Computed values

| formula | space group | system | functional | remark | result | lab value |
|---|---|---|---|---|---|---|
| Ca₃PSb | Pmm2, orthorhombic | -2.25% biaxial strain in (010), no Poisson relaxation | PBE | - | lowest optical-branch frequency at the BZ center (negative for an imaginary mode) 56.27 1/cm | - |
| Y₂HfZrO₇ | Cm, monoclinic | keeping the Y₂HfTiO₇ lattice | PBE | - | mean NN distance 2.041 Å; ⟨d_NN⟩ (Zr site, 5-fold coordination) 2.030 Å | - |
| GeBi2Sb2Te7 | P-3m1 | -4.5% uniaxial strain along [11-20], other dimensions held | LDA | - | computed energy gap 0.00 eV | - |
| rutile GeO₂ | P4₂/mnm, tetragonal | - | HSE06@PBE | - | computed energy gap 3.17 eV | band gap 4.68 eV (rutile, 10 K, optical absorption) |
| W₄Se₇Te | P3m1, trigonal | - | PBE+D3(BJ) | - | average electron effective mass 0.48 m_0 | - |
| InGaPAs | Pm, monoclinic | - | PBEsol | - | cell volume per atom 24.0 Å³/atom | - |
| Sn₂CGe | P-4m2, tetragonal | external pressure of 4 GPa | r²SCAN | - | cell volume per atom 20.9 Å³/atom | - |
| Y3NTe3 | P-62m | - | PET-OMat-S (machine-learned potential) | - | ΔH_f -1.43 eV atom⁻¹ | - |
| Ag3Zn3Sn2 | Pmm2 | - | PET-OMAD-S (machine-learned potential) | - | lowest optical-branch frequency at the BZ center (negative for an imaginary mode) 22.45 1/cm | - |
| SnS2 | - | sheet, +4% uniaxial strain along a shortest lattice vector, other dimensions held | MACE-MPA-0 (machine-learned potential) | - | lowest optical-branch frequency at the BZ center (negative for an imaginary mode) 190.6 1/cm | - |
| Ba₂ZrGeO₆ | Amm2, orthorhombic | - | MACE-MPA-0 (machine-learned potential) | - | bulk modulus B_0 107 GPa | - |
| InGaSe₂ | - | 2D sheet | PBE | - | mean NN distance 2.594 Å; vertical distance between the top and bottom atoms 5.128 Å; lattice constant a 3.944 Å; ⟨d_NN⟩ (Se site, 3-fold coordination) 2.594 Å | - |
| ZrO2 | P42/nmc | +2.4% biaxial strain in the (001) plane | PBE | without LO-TO splitting | ω_max(Γ) 609 1/cm | unstrained ZrO2 (tetragonal, P42/nmc): highest zone-centre phonon 648 cm⁻¹ (powder, Raman spectroscopy) |
| Zn₄Se₃Te | P3m1, trigonal | - | PBEsol | without LO-TO splitting | ω_max(Γ) 234 1/cm | - |
| TaMo₃S₄Se₄ | P3m1, trigonal | +1% biaxial strain parallel to (0001) | GFN1-xTB (tight binding) | doubtful: it relaxed to a cell whose proportions differ from the given one's by over 8% | cell volume per atom 19.0 Å³/atom | - |
| MoSn₂ | P6₂22, hexagonal | - | HSE06@PBE | doubtful: the step to a band edge, which was taken from another method's bands, may not hold here | computed minimum direct band gap 0.699 eV | - |